First-principles data

Al1 Ca1 Cu2 Ga1 in I-4m2 | PBEsol+D3(BJ) | V/N 16.6 Å³/atom
Hg6 Se5 Te1 in P3m1 | GGA-PBEsol | calculated bandgap 0.00 eV
BaCuGe3 in Fmm2 | vdW-DF-cx | density of states N(E) averaged over approximately E_F ± 0.4 eV 0.257 states/eV per atom
Br3 Hg2 I1 in Cm, at 2 GPa | HSE06+D3 | V/N 31.1 Å³/atom
Ag2 As3 Cu1 Sr3 in R32, at 6 GPa | PET-OMat-S (machine-learned potential) (remark: without LO-TO splitting) | highest optical phonon frequency at Γ 245 1/cm
Sn1 Te4 Zn3 in I-42m | GGA-PBEsol | E_form -0.22 eV atom⁻¹
Hg7 S2 Se3 Te2 in R3m | r2SCAN meta-GGA | E_form -0.21 eV atom⁻¹
Cd2 Hg1 Mg1 Te4 in Pm | HSE06 hybrid DFT | E_form -0.62 eV atom⁻¹
B6 Mo2 W1 in R-3m | RPA@r2SCAN | E_form -0.21 eV atom⁻¹
H1 N1 Sr2 in R3m | DD-RSH-CAM | calculated bandgap 3.27 eV
Ag1 Al2 As1 Se2 in I-4m2 | r2SCAN meta-GGA (remark: without LO-TO splitting) | highest optical phonon frequency at Γ 405 1/cm
S3 Se1 Sn1 Ti1 in C2/m | PET-OMAD-S (machine-learned potential) | B_0 40 GPa
C1 Rh3 Sc1 in Pm-3m | GAM | calculated bandgap 0.00 eV
As4 Sn1 Y3 in Pm-3m | OFR2 | calculated bandgap 0.00 eV
Ag2 In1 Mg1 in Fm-3m | r2SCAN+SOC | density of states N(E) averaged over approximately E_F ± 0.2 eV 0.200 states/eV per atom | mean carrier speed at the Fermi energy 14.37 10⁵ m/s
Hg1 Mg1 S2 in Cm | r2SCAN meta-GGA | V/N 22.2 Å³/atom
Cd2Be2STe3 in P3m1 | HSE06 hybrid DFT | calculated E_g^dir 1.226 eV | reciprocal of the direction-averaged inverse hole effective mass 0.343 mₑ
CaMgRh2C2 in Fmmm, on the lattice of CaMgRh2N2 | AM05 | density of states N(E) averaged over approximately E_F ± 0.4 eV 0.423 states/eV per atom
B2 CoAl in Pm-3m | GGA-PBEsol (remark: without LO-TO splitting) | highest optical phonon frequency at Γ 341 1/cm
Br3 Cl1 Cs4 in Pm-3m | HSE06 hybrid DFT | E_form -1.99 eV atom⁻¹
Bi2 Ge1 K2 Sn1 in P3m1 | r2SCAN meta-GGA | lowest optical phonon frequency at Γ (imaginary shown as negative) 27.89 1/cm
K2Na3H5 in C2/m | PET-MAD-S 1.6 (machine-learned potential) | V/N 17.1 Å³/atom
Cd1 Mg4 Te5 in I-4m2 | TPSS | calculated E_g^dir 2.123 eV
Cd1 S3 Se1 Zn3 in R3m, +4.5% shear strain between [0001] and [11-20] | vdW-DF-cx | energy relative to the unstrained structure 2.639 meV/atom | σ_shear 0.833 GPa
As1 Cd1 In1 S1 in R3m | MACE-MPA-0 (machine-learned potential) (remark: without LO-TO splitting) | highest optical phonon frequency at Γ 260 1/cm
Cs3 Li3 Sb2 in R-3m | WC (remark: without LO-TO splitting) | highest optical phonon frequency at Γ 458 1/cm
Al2 Bi1 In1 P2 in Cm | DFT-LDA | m_e* 0.08 mₑ
Pb2Sn2SeTe3 in R3m, -1% biaxial strain in the (0001) plane | HSE06 hybrid DFT (remark: without LO-TO splitting) | highest optical phonon frequency at Γ 146 1/cm
KMgBi in P4/nmm, at 8 GPa | GW (G₀W₀@r2SCAN) | calculated E_g^dir 2.203 eV; vs experiment: KMgBi (P4/nmm) at ambient pressure: band gap = 0.02 eV (single crystal, 5.2 K, scanning tunnelling spectroscopy)
Cd1 Mn1 V1 in I4mm | LAK | density of states N(E) averaged over approximately E_F ± 0.2 eV 0.420 states/eV per atom | mean carrier speed at the Fermi energy 2.156 10⁵ m/s
TaCu3 in P-6m2 | MS2 | E_form 0.19 eV atom⁻¹
CdHgZn2Te4 in Cm, +2% uniaxial strain along [100], other dimensions held | GGA-PBEsol (remark: without LO-TO splitting) | highest optical phonon frequency at Γ 171 1/cm